First-principles data

Nb₆Cr₇ intermetallic (space group R3̄m)
functional: DFT-PBEsol
cell volume per atom: 14.3 Å3/atom

GeVO(PO₄) (space group P1̄)
functional: r²SCAN+U
cell volume per atom: 12.5 Å3/atom

MgGeTeO₆ (space group P3̄1c)
functional: DFT-r2SCAN
cell volume per atom: 10.8 Å3/atom

Cu3AsSe2S2 (space group C2)
functional: r²SCANh
cell volume per atom: 19.6 Å3/atom

Hf₃₂C₁₆N (space group R3̄m), non-spin-polarized
functional: DFT-r2SCAN
cell volume per atom: 16.0 Å3/atom

La₅CuBi₃ intermetallic (space group P6₃/mcm)
functional: r²SCAN+rVV10
cell volume per atom: 31.1 Å3/atom

Bi₃OSe₃ (space group P6₃/m)
functional: r²SCAN+rVV10
cell volume per atom: 28.0 Å3/atom

G-lanthanum disilicate
functional: DFT-r2SCAN
cell volume per atom: 14.3 Å3/atom
lab value: La2Si2O7 (P-1): volume = 13.17 Å³/atom (diffraction)

CaSO4 (space group Cmcm)
functional: DFT-r2SCAN
cell volume per atom: 13.8 Å3/atom
lab value: volume = 12.71 Å³/atom (diffraction)

Ba2CdS3 (space group Pnma)
functional: r²SCAN+rVV10
cell volume per atom: 27.9 Å3/atom
lab value: volume = 27.77 Å³/atom (diffraction)

La₃B₂N₄ (space group Immm)
functional: r²SCAN+rVV10
cell volume per atom: 14.1 Å3/atom

Ag8Cd15Al8SnS32 (space group I-4)
functional: r²SCANh
cell volume per atom: 23.4 Å3/atom

RhSb₁₆Si₁₆Te₄₇ (space group P1)
functional: r²SCAN+rVV10
cell volume per atom: 31.8 Å3/atom

AsTeS₂ (space group P1)
functional: vdW-DF-cx
cell volume per atom: 27.1 Å3/atom

silver telluride AgTe₅ (space group Cmcm)
functional: optB86b-vdW
cell volume per atom: 29.6 Å3/atom

Ti₃SiN (space group Cmcm)
functional: DFT-r2SCAN
cell volume per atom: 13.0 Å3/atom

tungsten dioxydichloride (space group Pmc2₁)
functional: r²SCAN+D4
cell volume per atom: 23.7 Å3/atom

Y6C2N (space group C2/m)
functional: r²SCAN+rVV10
cell volume per atom: 22.1 Å3/atom

B1 niobium(IV) carbide, non-spin-polarized
functional: DFT-r2SCAN
cell volume per atom: 11.2 Å3/atom
lab value: NbC (Fm-3m): volume = 11.16 Å³/atom (diffraction)

magnesium zinc telluride MgZn₃Te₄ (space group I4̄2m)
functional: DFT-r2SCAN
cell volume per atom: 29.8 Å3/atom

tungsten germanide W₂₆Ge (space group Im3̄m), non-spin-polarized
functional: DFT-r2SCAN
cell volume per atom: 15.9 Å3/atom

ThRhGa intermetallic (space group P6̄2m)
functional: DFT-r2SCAN
cell volume per atom: 20.3 Å3/atom

strontium zinc molybdenum oxide Sr₂ZnMoO₆ (space group P2₁/c)
functional: DFT-r2SCAN
cell volume per atom: 12.4 Å3/atom
lab value: Sr2ZnMoO6 (I4/m): volume = 12.46 Å³/atom (diffraction)

strontium copper beryllium fluoride Sr₈Cu₇BeF₃₂ (space group Immm)
functional: r²SCAN+U
cell volume per atom: 13.9 Å3/atom